Computed values

B2 RbCl by r²SCAN0 -> formation energy per atom -2.23 eV/atom; vs measured: RbCl (Fm-3m): formation enthalpy -105.2 kcal/mol
BaCoO2 in P3121 by r²SCAN+U fit to orders, Monte Carlo -> T_N (fit to magnetic configurations) 177 K; vs measured: Néel temperature 335 K (by magnetic susceptibility, on a powder)
Na(O2)2 in C2/m by r²SCAN -> calculated density 2.24 g cm⁻³, signed distance to the hull of all other phases (positive above) -13 meV atom⁻¹, atomization energy per atom 3.03 eV/atom
NbMo3Tc3 in P-6m2 by r²SCAN+rVV10 -> net magnetic moment μ 0.00 μB/atom
BaLaBiMnO6 in P21 by r²SCAN+U -> net magnetic moment μ 0.00 μB/atom
ordered K0.2Li0.8Br in P21 by a learned potential, harmonic, on a structure that the potential relaxed and DFT didn't -> minimum optical mode frequency at Γ from a machine-learning force field (MLFF, imaginary modes negative) 26 1/cm, highest zone-centre mode wavenumber from an ML force field neglecting LO/TO splitting 377 1/cm, phonon ω_min over cell-doubling q (ML potential, < 0 if imaginary) -9 1/cm, highest phonon frequency from a machine-learned interatomic potential 390 1/cm
LaOsN3 in R-3c by r²SCAN -> bulk elastic modulus 260 GPa
NbOBr2 in C2 by PBE -> V/N 27.4 Å³ per atom
Cs2AuO in Pnnm by r²SCAN -> formation energy per atom -0.88 eV/atom
Si3O5F2 in Ama2 by r²SCAN, of the electrons alone, at long wavelengths -> refractive index 1.272, double refraction 0.031
Sr2NiIrO5 in P4/mmm, NSP calculation by r²SCAN -> calculated density 7.30 g cm⁻³, atomization energy per atom 5.12 eV/atom, electronic DOS g(E_F) 0.48 per eV per atom
Cs2PoO3 in P-3 by HSE06 -> theoretical band gap 4.49 eV
LuMn4Si2 in P42/mnm, transition: Néel by PBE force theorem -> Weiss constant θ from force-theorem J_ij -573 K
CsRbKP in F-43m by r²SCAN -> net magnetic moment μ 0.00 μB/atom
K2MnS6 in R-3 by r²SCAN -> formation energy per atom -0.78 eV/atom
BaNi(TeO3)2 in P-3 by r²SCAN+U -> formation energy per atom -1.44 eV/atom
BaBe2(BO3)2 in C2 by r²SCAN -> formation energy per atom -2.89 eV/atom
K2FeTiSe4 in P2/c by r²SCAN -> formation energy per atom -1.10 eV/atom
NiAuO2 in P63/mmc by r²SCAN -> maximum local magnetic moment 1.13 μ_B, μ_0M_s 0.26 T, Fermi-level spin polarization magnitude 96 %, magnetic energy difference ΔE = E_other − E_FM (lowest-energy other order) 4 meV per magnetic atom
YCo2Ga3 in P6/mmm, NSP calculation by r²SCAN -> V/N 15.3 Å³ per atom
HgBr4 in I4/m by r²SCAN+D4 -> net magnetic moment μ 0.00 μB/atom
LiV2O4 in C2/m by r²SCAN -> formation energy per atom -2.58 eV/atom
MnNbCl6 in C2/c by PBEsol+DMFT at 600 K, paramagnetic -> maximum root-mean-square z component of the instantaneous local moment in DMFT 4.85 μ_B, largest long-lived local moment of the paramagnet along a single axis from dynamical mean-field theory 4.8 μ_B
CsGa25Ge23Te24 in R3 by r²SCAN+rVV10 -> bulk elastic modulus 15 GPa
Li2Si4O9 in C2 by r²SCAN -> V/N 13.9 Å³ per atom
LiCa3Fe2N3 in Cccm by r²SCAN -> formation energy per atom -0.72 eV/atom
Pt2Sn4Bi3 in R-3m by r²SCAN -> bulk elastic modulus 74 GPa
TlTe in R3m by r²SCAN+rVV10 -> V/N 37.1 Å³ per atom; vs measured: TlTe (I4/mcm): volume 32.37 Å³/atom (diffraction)
Rb2LiGaF6 in P-6m2 by r²SCAN -> formation energy per atom -3.02 eV/atom
LiFe2TiO6 in P1 by r²SCAN+U -> V/N 9.9 Å³ per atom
CaPt2Pb in P63/mmc by r²SCAN+rVV10 -> calculated density 12.66 g cm⁻³, atomization energy per atom 5.00 eV/atom, electronic DOS g(E_F) 0.48 per eV per atom
Ga3PSe3 in Pc by a fit to the RPA's screening (on r²SCAN's bands) -> inverse screening radius 1.21 Å⁻¹